Within PET-MAD-S 1.6 (machine-learned potential), silver (biaxially strained by -1.5% in the (111) plane) is found to have a mean atomic volume of 17.1 Å3/atom. Experiment gives unstrained Ag (Fm-3m) a volume of 16.87 Å³/atom (diffraction). monoclinic tin dioxide in #4 was studied in r²SCAN+SOC, where its mean atomic volume equals 22.2 Å3/atom. In the lab, SnO2 (P42/mnm) shows a volume of 11.97 Å³/atom (diffraction). trigonal In₃NAsSb in #156 (under uniaxial strain of +0.5% in the [1-100] direction) was studied in PBEsol, where its mean atomic volume equals 25.4 Å3/atom. Within HSE06, Ta2Nb2Co4Si3Ge in I-42m is found to have a mean atomic volume of 14.5 Å3/atom.